Compound, Symmetry, Case, Theory, Volume [A^3/atom], lab value
WO3, Pm-3m, -, PBE, 14.0, WO3 (P21/c): volume = 13.24 Å³/atom (diffraction)
PdPt2Ni9, #123, -, MACE-MPA-0 (machine-learned potential), 12.2, -
NbNaS2, #194, -, PBEsol, 17.6, volume = 17.81 Å³/atom (diffraction)
Mo3Sb2, R-3m, -, PBEsol, 19.5, -
RhTe, P63mc, -, r²SCAN, 24.1, RhTe (P63/mmc): volume = 19.51 Å³/atom (diffraction)
GeSi2N4, #122, -, MACE-MPA-0 (machine-learned potential), 10.4, -
CdZnTe2, P3m1, -, PBE, 32.5, -
Mo2W2TaC5, #156, -, PET-OMAD-S (machine-learned potential), 10.4, -
Co10NiPd, P3m1, -, PBE, 11.3, -
In2NAs, P3m1, -, LDA, 20.9, -
Sr3HfSn2O9, P4/mmm, -, MACE-MPA-0 (machine-learned potential), 14.0, -
Al4Ga2AsPSb4, #156, -, PBE, 27.3, -
AgMgN, #216, -, PBE, 14.0, -
Zn7S6Se, Imm2, -1.5% biaxial strain in the (001) plane, r²SCAN, 19.7, -
ordered K0.5Li0.5Ta0.5Nb0.5O3, #146, -, LDA, 11.9, -
B6N5P, #38, -, PBE+D3(BJ), 10.0, -
In4SbP3, P-43m, +1.6% biaxial strain in the (001) plane, GFN1-xTB (tight binding), 28.5, -
AuInSb2, #156, -, PBEsol, 31.2, -
antifluorite Mg2Sn, Fm-3m, -, PBEsol, 25.5, volume = 25.80 Å³/atom (diffraction)
PdRb2C2, #164, -, rSCAN, 26.5, volume = 26.30 Å³/atom (diffraction)
ordered Sn0.25Ge0.25Si0.5Se2, #47, -, PBE+D3, 24.1, -
ordered GaSe0.75S0.25, #156, -3% biaxial strain in the (0001) plane, r²SCAN+D3(BJ), 22.7, -
chalcopyrite zinc tin antimonide, -, -, optB88-vdW, 32.6, -
GeSi2O6, #5, -, r²SCAN, 12.9, -